Simulation summary

According to HSE06 hybrid DFT, WMo2S6 (space group Cmcm) has a computed least direct gap of 1.43 eV. At the r2SCAN meta-GGA level, pentalithium aluminate (space group Pbca) shows a computed least direct gap of 5.62 eV. According to HSE06 hybrid DFT, ordered AuI0.5Cl0.5 (space group Cmme) has a computed least direct gap of 2.33 eV. According to HSE06 hybrid DFT, KTl3UO5 (space group P2_1/m) has a computed least direct gap of 2.97 eV. According to r2SCAN meta-GGA, CeNiGe (space group P6_3/mmc) (no spin) has a computed least direct gap of 0.10 eV. According to HSE06 hybrid DFT, KTl2InCl4 (space group Imm2) has a computed least direct gap of 1.99 eV. At the HSE06+D3 level, chalcopyrite zinc germanium diphosphide shows a computed least direct gap of 1.97 eV, a density of 4.28 g/cm³ and an energy above competing phases of -50 meV/atom. Experiment gives it a smallest direct gap of 2.34 eV (chalcopyrite, 298 K, at Gamma) and a density of 4.17 g/cm³ (chalcopyrite). At the r2SCAN meta-GGA level, K4NaAlO4 (space group I-4) shows a computed least direct gap of 2.15 eV. At the HSE06 hybrid DFT level, HgCrO2F4 (space group C2) shows a computed least direct gap of 2.71 eV. At the HSE06 hybrid DFT level, PbSi2O6 (space group P4_2/mnm) shows a computed least direct gap of 3.19 eV. At the HSE06 hybrid DFT level, Sr2Pb5O12 (space group C2/m) shows a computed least direct gap of 2.50 eV. At the HSE06 hybrid DFT level, NaErCl4 (space group P2/c) (remark: 4f levels left out) shows a computed least direct gap of 6.35 eV. At the HSE06 hybrid DFT level, dysprosium orthoaluminate (space group R-3c) (remark: 4f levels left out) shows a computed least direct gap of 7.08 eV. At the HSE06 hybrid DFT level, antifluorite dipotassium selenide (space group Fm-3m) shows a computed least direct gap of 3.20 eV. At the HSE06 hybrid DFT level, CsKMg2Cl6 (space group P-6m2) shows a computed least direct gap of 6.53 eV. At the HSE06 hybrid DFT level, CaF2 (space group Fm-3m) shows a computed least direct gap of 9.80 eV. Experiment gives it a smallest direct gap of 12.1 eV (far-UV reflectance).